With GGA-PBEsol, we obtain for In3P2As (P3m1) a lattice constant a of 4.202 Å, a c of 10.30 Å, a density of 5.074 g/cc and an average nearest-neighbor distance of 2.558 Å.
With r²SCAN, we obtain for ordered Ga0.5Al0.5As (#166) a lattice constant a of 3.758 Å, a c of 18.33 Å, a density of 5.479 g/cc and an average nearest-neighbor distance of 2.640 Å.
With GGA-PBEsol, we obtain for zinc-blende InSb (at 6 gigapascals) a lattice constant a of 6.289 Å, a density of 6.316 g/cc, an average nearest-neighbor distance of 2.723 Å, a smallest first-neighbour distance of antimony of 2.723 Å, a longest center-to-vertex distance in the Sb coordination polyhedron of 2.723 Å and a ΔV/V0 of -10.31 %. When InSb (F-43m) at ambient pressure is measured, a = 6.48 Å (300 K). When InSb (zincblende, F-43m) at ambient pressure is measured, the density is 5780 kg/m³, or 5.78 g/cm³ (298 K).
Calculations on CaZn2Sb2 (P-3m1) (-2% biaxial strain in the (0001) plane) with r²SCAN yield a lattice constant a of 4.352 Å, a c of 7.554 Å, a density of 5.553 g/cc, an average nearest-neighbor distance of 2.761 Å, a smallest first-neighbour distance of zinc of 2.655 Å and a longest center-to-vertex distance in the Zn coordination polyhedron of 2.786 Å. In experiments on unstrained CaZn2Sb2 (trigonal CaAl2Si2 type, P-3m1), a = 4.434, c = 7.449 Å (173 K, single crystal x-ray diffraction).
With GGA-PBEsol, we obtain for Si2N2O (Cmc21) (at 8 GPa) a lattice constant a of 8.748 Å, a unit cell dimension b of 5.341 Å, a c of 4.766 Å, a density of 2.989 g/cc, an average nearest-neighbor distance of 1.660 Å and a smallest first-neighbour distance of oxygen of 1.626 Å. Measurements on Si2N2O (Cmc21) find a = 8.871, b = 5.491, c = 4.85 Å (diffraction, on the paper's own axes). Measurements on Si2N2O (orthorhombic, Cmc21) at ambient pressure find a density of 2.81 g/cm³ (theoretical density).
With GGA-PBEsol, we obtain for alpha-Zr (at 6 gigapascals) a lattice constant a of 3.114 Å, a c of 5.055 Å, a density of 7.138 g/cc, an average nearest-neighbor distance of 3.101 Å, a smallest first-neighbour distance of zirconium of 3.101 Å and a longest center-to-vertex distance in the Zr coordination polyhedron of 3.114 Å. In the lab, Zr (α, P63/mmc) at ambient pressure shows a = 3.23, c = 5.14 Å and a density of 6.5 g/cm³.
With GGA-PBEsol, we obtain for beta-Li3N (#194) a lattice constant a of 3.524 Å, a c of 6.268 Å, a density of 1.716 g/cc, an average nearest-neighbor distance of 2.041 Å, a smallest first-neighbour distance of nitrogen of 2.035 Å and a longest center-to-vertex distance in the N coordination polyhedron of 2.307 Å. Measurements on Li3N (P63/mmc) find a = 3.552, c = 6.311 Å (β). Measurements on Li3N (hexagonal, P6/mmm) find a density of 1.2954 g/cm³.
With GGA-PBEsol, we obtain for antifluorite Rb2S a lattice constant a of 7.644 Å, a density of 3.018 g/cc, an average nearest-neighbor distance of 3.310 Å, a smallest first-neighbour distance of sulfur of 3.310 Å and a longest center-to-vertex distance in the S coordination polyhedron of 3.310 Å. When Rb2S (Fm-3m) is measured, a = 7.65 Å and the density is 2.91 g/cm³ (293 K).
Calculations on GeC (#166) (-2.4% biaxial strain parallel to (0001)) with GGA-PBEsol yield a lattice constant a of 3.143 Å, a c of 16.45 Å, a density of 5.993 g/cc, an average nearest-neighbor distance of 1.758 Å, a smallest first-neighbour distance of germanium of 1.960 Å and a longest center-to-vertex distance in the Ge coordination polyhedron of 1.960 Å.
With GGA-PBEsol, we obtain for BaAlGeH (#156) a lattice constant a of 4.328 Å, a c of 5.089 Å, a density of 4.785 g/cc and an average nearest-neighbor distance of 2.148 Å. Experimentally, it has a = 4.345 Å (powder diffraction).
With GGA-PBEsol, we obtain for hcp Zn a lattice constant a of 2.612 Å, a c of 4.798 Å, a density of 7.658 g/cc and an average nearest-neighbor distance of 2.612 Å. Experiment gives Zn (P63/mmc) a = 2.664, c = 4.945 Å (hcp, 298 K) and a density of 7.14 g/cm³ (distorted hcp, 298 K).
Calculations on ordered In0.5Al0.5Sb (#115) with GGA-PBEsol yield a lattice constant a of 4.487 Å, a c of 6.323 Å, a density of 5.026 g/cc, an average nearest-neighbor distance of 2.716 Å, a smallest first-neighbour distance of indium of 2.805 Å and a longest center-to-vertex distance in the In coordination polyhedron of 2.805 Å.
Calculations on wurtzite CdS (at 3 gigapascals) with GGA-PBEsol yield a lattice constant a of 4.069 Å, a c of 6.627 Å, a density of 5.050 g/cc, an average nearest-neighbor distance of 2.488 Å, a smallest first-neighbour distance of sulfur of 2.488 Å and a longest center-to-vertex distance in the S coordination polyhedron of 2.493 Å. As measured, CdS (greenockite, hexagonal, P63mc) at ambient pressure has a density of 4.82 g/cm³. As measured, CdS (wurtzite, P63mc) at ambient pressure has a = 4.137 Å (300 K).
Calculations on CaCd2P2 (#12) with GGA-PBEsol yield a lattice constant a of 7.363 Å, a unit cell dimension b of 4.253 Å, a c of 6.931 Å, a density of 5.001 g/cc, an average nearest-neighbor distance of 2.671 Å and an average distance from Ca to its 6 nearest neighbors of 2.959 Å. Experiment gives CaCd2P2 (CaAl2Si2 type, P-3m1) a density of 4.87 g/cm³ (X-ray density, X-ray diffraction).
Calculations on rock-salt LiF with GGA-PBEsol yield a lattice constant a of 4.014 Å, a density of 2.664 g/cc, an average nearest-neighbor distance of 2.007 Å, a smallest first-neighbour distance of fluorine of 2.007 Å and a longest center-to-vertex distance in the F coordination polyhedron of 2.007 Å. When it is measured, a = 4.03 Å (298 K, x-ray diffraction) and the density is 2.64 g/cm³ (cubic, 298 K).
Calculations on LiGa (#227) with GGA-PBEsol (remark: doubtful) yield a lattice constant a of 6.152 Å, an average nearest-neighbor distance of 2.664 Å, a smallest first-neighbour distance of gallium of 2.664 Å and a longest center-to-vertex distance in the Ga coordination polyhedron of 2.664 Å. Measurements on it find a = 6.15 Å (NaTl type, 300 K).
Calculations on gamma-MgAgSb with GGA-PBEsol yield a lattice constant a of 6.470 Å, a density of 6.228 g/cc, an average nearest-neighbor distance of 2.801 Å and an average distance from Ag to its 8 nearest neighbors of 2.801 Å.
With GGA-PBEsol, we obtain for silver subfluoride (Ag2F) (uniaxial strain ∥ [1-100]: +2%) a lattice constant a of 2.983 Å, a c of 5.715 Å, a density of 8.978 g/cc, an average nearest-neighbor distance of 2.454 Å, a smallest first-neighbour distance of fluorine of 2.454 Å and a longest center-to-vertex distance in the F coordination polyhedron of 2.460 Å. In the lab, unstrained Ag2F (hexagonal, CdI2 type, P-3m1) shows a = 2.996, c = 5.691 Å (X-ray powder diffraction). In the lab, unstrained Ag2F (trigonal (C6), P-3m1) shows a density of 8.75 g/cm³.
With GGA-PBEsol, we obtain for AlB2N2P (#119) (-1.2% biaxial strain parallel to (001)) a lattice constant a of 2.934 Å, a c of 12.77 Å, a density of 3.251 g/cc, an average nearest-neighbor distance of 1.754 Å, a smallest first-neighbour distance of aluminum of 1.860 Å and a longest center-to-vertex distance in the Al coordination polyhedron of 1.860 Å.
Calculations on ordered CdS0.5Se0.5 (#115) (uniaxial strain ∥ [001]: +1%) with GGA-PBEsol yield a lattice constant a of 4.199 Å, a c of 6.017 Å, a density of 5.258 g/cc, an average nearest-neighbor distance of 2.562 Å, a smallest first-neighbour distance of selenium of 2.625 Å and a longest center-to-vertex distance in the Se coordination polyhedron of 2.625 Å.
With GGA-PBEsol, we obtain for B3 AlP a lattice constant a of 5.467 Å, a density of 2.355 g/cc, an average nearest-neighbor distance of 2.367 Å, a smallest first-neighbour distance of aluminum of 2.367 Å and a longest center-to-vertex distance in the Al coordination polyhedron of 2.367 Å. Experiment gives AlP (F-43m) a = 5.46 Å (cubic) and a density of 2.4 g/cm³ (cubic, 300 K).
Calculations on YNiSb (F-43m) with GGA-PBEsol yield a lattice constant a of 6.271 Å, a density of 7.256 g/cc, an average nearest-neighbor distance of 2.715 Å, a smallest first-neighbour distance of nickel of 2.715 Å and a longest center-to-vertex distance in the Ni coordination polyhedron of 2.715 Å. Experimentally, YNiSb (F-43m) has a = 6.312 Å (diffraction).
Calculations on layered α-LiAlO2 (uniaxial strain ∥ [0001]: -1.5%) with GGA-PBEsol yield a lattice constant a of 2.808 Å, a c of 13.98 Å, a density of 3.438 g/cc, an average nearest-neighbor distance of 1.958 Å, a smallest first-neighbour distance of lithium of 2.086 Å and a longest center-to-vertex distance in the Li coordination polyhedron of 2.086 Å. Experimentally, unstrained LiAlO2 (R-3m) has a = 2.8, c = 14.216 Å (powder, X-ray diffraction). Experimentally, unstrained LiAlO2 (α, R-3m) has a density of 3.41 g/cm³.
Calculations on Ti (Fm-3m) (+0.8% biaxial strain in the (111) plane) with GGA-PBEsol yield a lattice constant a of 4.070 Å, a density of 4.717 g/cc, an average nearest-neighbor distance of 2.864 Å, a smallest first-neighbour distance of titanium of 2.864 Å, a longest center-to-vertex distance in the Ti coordination polyhedron of 2.892 Å and a (111) out-of-plane strain of -0.645 %. In experiments on Ti (fcc, Fm-3m), a = 4.116 Å (film, nanostructure, nanocrystalline, ECR plasma sputtered on NaCl, X-ray and electron diffraction). In experiments on unstrained Ti (α, hexagonal, P63/mmc), the density is 4.5 g/cm³.